First-principles data

O1-nickel dioxide (space group P-3m1), +1.5% strain applied along the [1-100] axis by DFT-LDA -> theoretical smallest direct gap 0.941 eV
Cd2ZnS3 (space group P63mc) by DFT (PBEsol) -> V/N 22.8 Å³/atom
dicobalt boride (space group I4/mcm) by DFT (PBEsol) -> DOS near EF (about ±0.2 eV) 1.047 states/eV per atom, spin polarization P close to the Fermi level -49.25 %, largest on-site spin moment 0.950 μ_B [observed: ordered moment 0.8 μB (tetragonal CuAl2-type, for Co)]
AgCoIn2Bi2 (space group F222) by DFT (r2SCAN) -> ΔHf 0.20 eV/atom
Al2SeSI2 (space group P-1) by BEEF-vdW -> bulk modulus K 8 GPa
ordered ScAl0.25Ga0.75 (space group Cm) by hybrid DFT (HSE06) -> V/N 19.8 Å³/atom
HfSeTe (space group P3m1), +2.4% strain applied along the [11-20] axis by rVV10 -> V/N 28.8 Å³/atom
Y3AlO (space group Pm-3m) by r2SCAN+rVV10 -> DOS near EF (about ±0.4 eV) 0.574 states/eV per atom
Ga4AlP3As2 (space group R3m) by DFT (r2SCAN) -> mh* (harmonic average over directions) 0.200 m_0
Hf2NbV5S12 (space group P1), (001)-plane biaxial strain: +2.4% by MACE-MPA-0 (machine-learned potential) -> lowest zone-centre optic mode frequency (negative when imaginary) 50.70 cm⁻¹
W2GaC (space group R3m), (0001)-plane biaxial strain: -1.2% by hybrid DFT (HSE06) -> DOS near EF (about ±0.2 eV) 0.461 states/eV per atom, mean Fermi speed 5.352 10⁵ m/s, ΔE vs. the undeformed cell 3.482 meV atom⁻¹, average in-plane stress (tensile positive) -3.109 GPa
Rb2FeRuO6 (space group R3m) by DFT (PBEsol) -> V/N 14.3 Å³/atom
tin (space group C2/m) by hybrid DFT (HSE06) -> V/N 36.6 Å³/atom [observed: Sn (I41/amd): volume 27.05 Å³/atom (diffraction)]
Sn2ZnN (space group C2/m) by PET-MAD-S 1.6 (machine-learned potential) -> bulk modulus K 66 GPa
TiAs (space group P63/mmc), at 7.5 GPa by LAK -> V/N 16.8 Å³/atom
Ag2Zn (space group I4/mmm), (100)-plane biaxial strain: -1.2% by MACE-MPA-0 (machine-learned potential) -> ΔE vs. the undeformed cell 1.462 meV atom⁻¹, average in-plane stress (tensile positive) -1.210 GPa
ZnFeSb (space group P4/nmm), on the lattice of CuFeSb by PBEsol+SOC -> net magnetic moment μ 0.74 μ_B/atom
Ba2NiPt2 (space group P-3m1) by LAK -> DOS near EF (about ±0.4 eV) 0.770 states/eV per atom
potassium calcium bromide (space group Cmcm), (001)-plane biaxial strain: -1.5% by DFT (PBEsol) -> V/N 30.7 Å³/atom
InAl2P3 (space group Imm2), (001)-plane biaxial strain: +1.2% by SevenNet-0 (machine-learned potential) -> ΔE vs. the undeformed cell 2.142 meV atom⁻¹, average in-plane stress (tensile positive) 1.272 GPa
CaRuIrSi2 (space group I-4m2) by DFT-LDA -> V/N 16.3 Å³/atom
MoFe2InN (space group P4/mmm) by DFT (PBEsol) (remark: without LO-TO splitting) -> top zone-centre optical mode 537 cm⁻¹
InAl2PAs2 (space group I-4m2) by PET-MAD-S 1.6 (machine-learned potential) -> bulk modulus K 67 GPa
half-Heusler NbIrGe by DFT (PBEsol) (remark: doubtful) -> mean clamped-ion dielectric constant 21.32, long-wavelength refractive index n∞ averaged over polarisation directions 4.617